Calculations on rhombohedral K4ZnAs2 (space group No. 166) with HSE06 yield a calculated min. direct gap of 1.49 eV.
With HSE06, we obtain for double perovskite La2MgRhO6 a calculated min. direct gap of 1.57 eV.
With HSE06, we obtain for monoclinic GaSBr7 (space group No. 7) a calculated min. direct gap of 3.16 eV and a calculated band gap with SOC of 3.02 eV.
With HSE06, we obtain for tetragonal ordered ZnTe0.8S0.2 (space group No. 82) a calculated min. direct gap of 2.36 eV.
With HSE06, we obtain for Gd3YO6 (space group Ia-3) a calculated min. direct gap of 5.32 eV.
With HSE06, we obtain for GeSiO4 (space group P3121) a calculated min. direct gap of 6.66 eV.
Calculations on pyrite-type GeN2 with HSE06 yield a calculated min. direct gap of 4.46 eV.
With HSE06, we obtain for Sc6WO12 (space group R-3) a calculated min. direct gap of 4.93 eV, a volumetric mass density of 5.00 g/cm³ and an energy above the convex hull of competing phases of 5 meV atom⁻¹.
Calculations on orthorhombic Li2Fe2W3O12 (space group No. 60) with HSE06 yield a calculated min. direct gap of 3.16 eV.
Calculations on As2Te2Se (space group R-3m) with HSE06 yield a calculated min. direct gap of 0.92 eV.
With HSE06, we obtain for chalcopyrite MgSiAs2 a calculated min. direct gap of 1.81 eV and a calculated band gap with SOC of 1.76 eV. In experiments on MgSiAs2 (I-42d), the band gap is 1.83 eV.
With HSE06, we obtain for monoclinic LiSnF5 (space group No. 15) a calculated min. direct gap of 6.89 eV.
Calculations on monoclinic Cu2ZnSnTe3Se (space group No. 8) with HSE06 yield a calculated min. direct gap of 0.54 eV and a calculated band gap with SOC of 0.25 eV.
With r2SCAN, we obtain for monoclinic BaY2F8 (space group No. 12) a calculated min. direct gap of 8.08 eV.
Calculations on alpha-SnF2 (space group No. 15) with HSE06 yield a calculated min. direct gap of 3.87 eV and a calculated band gap with SOC of 3.78 eV.
Calculations on orthorhombic AgTaS3 (space group No. 63) with HSE06 yield a calculated min. direct gap of 0.81 eV and a calculated band gap with SOC of 0.41 eV.
With HSE06, we obtain for trigonal ordered Mg0.8Cd0.2Te (space group No. 156) a calculated min. direct gap of 2.44 eV and a calculated band gap with SOC of 2.15 eV.
With HSE06, we obtain for CaCeReH6 (space group F-43m) a calculated min. direct gap of 2.91 eV, a volumetric mass density of 6.24 g/cm³ and an energy above the convex hull of competing phases of -97 meV atom⁻¹.
With HSE06, we obtain for 1T-PtSe2 a calculated min. direct gap of 0.87 eV.
With r2SCAN+rVV10, we obtain for rhombohedral Sc3TiO6 (space group No. 148) a calculated min. direct gap of 0.55 eV.
Calculations on monoclinic Ca2P6O17 (space group No. 4) with r2SCAN+rVV10 yield a calculated min. direct gap of 6.22 eV.
With HSE06, we obtain for triclinic Gd3Mo6SbO24 (space group No. 1) a calculated min. direct gap of 3.71 eV and a calculated band gap with SOC of 3.66 eV.
Calculations on monoclinic IrBiSb (space group No. 14) with r2SCAN yield a calculated min. direct gap of 0.41 eV.
With HSE06, we obtain for tetragonal CuHg2AlTe4 (space group No. 121) a calculated min. direct gap of 0.93 eV and a calculated band gap with SOC of 0.67 eV.